r²SCAN predicts that Mg4HfSiO8 in C2/m (at 16 GPa) has a distance from Si to its farthest first-shell neighbor of 1.841 Å and a relative volume change of -7.944 %.

PBEsol predicts that tetragonal SnPdAg2O4 in No. 119 has a cell length a of 4.582 Å, a lattice constant c of 9.638 Å, a ρ_calc of 8.286 g cm⁻³ and an average nearest-neighbour interatomic distance of 2.120 Å.

LAK gives InHf2C MAX phase a mean density of states in a window of roughly ±0.2 eV centred on E_F of 0.231 states/eV per atom.

PET-OMat-S (machine-learned potential) predicts that hexagonal V2CuAuS4 in No. 187 has an average volume per atom of 17 A^3/atom.

PET-OMat-S (machine-learned potential) gives trigonal Ti5TaC4Si2 in No. 164 (shear strain of +4.5% between the [1-100] and [11-20] directions) a strain-induced change in total energy of 9.134 meV/atom and a shear stress τ of 5.292 GPa.

MACE-MPA-0 (machine-learned potential) predicts that cubic Rh2CuSe4 in No. 227 has an average volume per atom of 20 A^3/atom.

PBEsol gives hexagonal-diamond Ge in No. 194 (+3.6% biaxial strain in (0001), no Poisson relaxation) an average nearest-neighbour interatomic distance of 2.503 Å, a smallest first-neighbour distance of germanium of 2.503 Å and a distance from Ge to its farthest first-shell neighbor of 2.526 Å.

SevenNet-0 (machine-learned potential) predicts that monoclinic CoSb2 in No. 14 (+2.4% strain along the [100] axis, no transverse cell relaxation) has a strain-induced change in total energy of 4.965 meV/atom and a σ (uniaxial, tension positive) of 3.135 GPa.

rSCAN predicts that Mg3Zn2Cd3S8 in Pm has a hole effective mass (harmonic mean over directions) of 0.583 m_0.

PBEsol predicts that a two-dimensional crystal of PbSe (biaxial strain ε_∥ = +2.4%) has an ionisation energy of 4.7 eV.

r²SCAN+D3(BJ) predicts that alpha-CsCl has a theoretical E_g (direct) of 5.883 eV. In experiments on it, the band gap is 8.3 eV (CsCl type, mostly low-temperature values).

LDA gives SiGe in Cm (remark: doubtful) a m_e* of 0.26 m_0.

r²SCAN+rVV10 gives monoclinic MoZrS4 in No. 10 a mean density of states in a window of roughly ±0.2 eV centred on E_F of 0.407 states/eV per atom, a DOS spin polarization near E_F of 41.95 % and a maximum local spin moment of 1.356 Bohr magnetons.

PET-OMAD-S+D3(BJ) (machine-learned potential) predicts that rhombohedral SnSi7C8 in No. 160 has an isotropic shear modulus μ (Hill approximation) of 151.8 GPa, an E_VRH of 365.4 GPa, a C11 of 438.5 GPa, a C12 of 105.1 GPa, a C13 of 65.00 GPa and a C33 of 502.0 GPa.

HSE06 gives cubic SnRbCsI6 in No. 216 (+2.25% strain along the [111] axis, no transverse cell relaxation) a theoretical electronic band gap of 0.8 eV.

r²SCAN gives W3MoO12 in Pmm2 a theoretical electronic band gap of 0.7 eV.

HSE06@PBE predicts that tetragonal SnMgS2 in No. 99 has a theoretical electronic band gap of 1.2 eV.

PBE predicts that rhombohedral TiLa2PbO6 in No. 155 (at 6 gigapascals) has an average volume per atom of 16 A^3/atom.

PBE predicts that tetragonal Al4P3As in No. 115 has a m_e* of 0.32 m_0.

PBE gives rhombohedral NbKO3 in No. 160 (biaxially strained by +0.8% in the (0001) plane) an average volume per atom of 14 A^3/atom. In experiments on unstrained NbKO3 (P4mm), the volume is 12.98 Å³/atom (diffraction).

PBE predicts that orthorhombic AlSc2N3 in No. 71 (remark: without LO-TO splitting) has a highest phonon wavenumber at q = 0 (without LO–TO splitting) of 611 cm^-1.

PBEsol gives Sr6CN2Te in P4/mmm (remark: doubtful: the gap is so narrow that the bands may be crossed or inverted) a theoretical E_g (direct) of 0.099 eV.

PBEsol predicts that orthorhombic NiCoGeSi in No. 25 has a distance from Ni to its farthest first-shell neighbor of 2.379 Å.

PBEsol gives TaPtAl2 in Pmc21 (+1% uniaxial strain along [001]) a distance from Ta to its farthest first-shell neighbor of 2.959 Å and a mean transverse strain ε_trans of -0.328 %.

r²SCAN gives PdPtNi2Si4 in Pm a smallest first-neighbour distance of silicon of 2.338 Å and a distance from Si to its farthest first-shell neighbor of 2.708 Å.

PBEsol predicts that rhombohedral Fe3RuSi4 in No. 146 (biaxially strained by -0.5% in the (0001) plane) has a frequency of the lowest Γ-point optical mode (negative values denote imaginary frequencies) of 191.0 cm^-1.

PBE predicts that orthorhombic SnTi2Ba3O9 in No. 25 has a hole effective mass (harmonic mean over directions) of 1.130 m_0.

PBEsol gives rhombohedral Nb5C2N3 in No. 166 (biaxially strained by +2.4% in the (0001) plane) a cell length a of 3.187 Å, a lattice constant c of 37.49 Å, a ρ_calc of 8.015 g cm⁻³, an average nearest-neighbour interatomic distance of 2.208 Å, a smallest first-neighbour distance of carbon of 2.199 Å and a distance from C to its farthest first-shell neighbor of 2.200 Å.

r²SCAN+SOC gives ZnPbS2 in P4/nmm (at 2 GPa) a mean density of states in a window of roughly ±0.2 eV centred on E_F of 0.183 states/eV per atom.

LDA predicts that tetragonal Pb2Na2Cl3I3 in No. 115 (at 1 gigapascals) has a hole effective mass (harmonic mean over directions) of 0.464 m_0.

LDA predicts that rhombohedral NbTaLi2O6 in No. 148 (uniaxial strain ε = -2.4% along [0001]) has a m_e* of 0.59 m_0.

PBE gives monoclinic CrKAs2O7 in No. 5 a ΔH_f of -1.4 eV/atom.